| compound | space group | case | experiment | theory | remark | V/N [A^3/atom] |
|---|---|---|---|---|---|---|
| WMo | Cmmm | - | - | GGA-PBE | - | 16.0 |
| CrWO6 | Cmm2 | - | - | GGA-PBE | - | 13.6 |
| Na3AsSe4 | P-42_1c | +2.25% biaxial strain in the (001) plane | - | GGA-PBEsol | doubtful: the cell may not be fully relaxed | 24.9 |
| Sn4Cu | I4/mmm | - | - | GGA-PBEsol | - | 23.4 |
| ordered Na0.5Li0.5Mn2S4 | F-43m | at 15 GPa | - | GGA-PBEsol | - | 15.0 |
| Hf2CaSr2O7 | I4mm | at 1.5 GPa | - | GGA-PBE | - | 14.5 |
| Ir3Ge7-type trimolybdenum heptaantimonide | - | +1.5% uniaxial strain along [111] | - | r²SCAN | - | 22.4 |
| PbTiN2 | R-3m | at 4 GPa | - | PET-OMat-S (machine-learned potential) | - | 12.9 |
| praseodymium(III) nitride | Fm-3m | - | volume 17.07 Å³/atom (diffraction) | r²SCAN | doubtful: the cell isn't fully relaxed | 16.6 |
| WSSe | P-6m2 | - | - | r2SCAN+D3(BJ) | - | 19.2 |
| Al3B5As8 | Cm | +2% biaxial strain in the (010) plane | - | PET-MAD-S 1.6 (machine-learned potential) | - | 17.9 |
| SnNaS2 | Imma | - | - | SevenNet-l3i5 (machine-learned potential) | - | 22.4 |
| titanium orthosilicate | Cmmm | +1.6% uniaxial strain along [100] | - | MACE-MPA-0 (machine-learned potential) | - | 9.4 |
| ZnHF | F-43m | - | - | GGA-PBEsol | - | 9.7 |
| In4Ni | Ccce | +2% biaxial strain in the (001) plane | - | SevenNet-l3i5 (machine-learned potential) | doubtful: the cell's symmetry or starting geometry may have kept it from a lower structure | 24.0 |
| NbVSr2O6 | P4/mmm | - | - | GGA-PBE | - | 12.7 |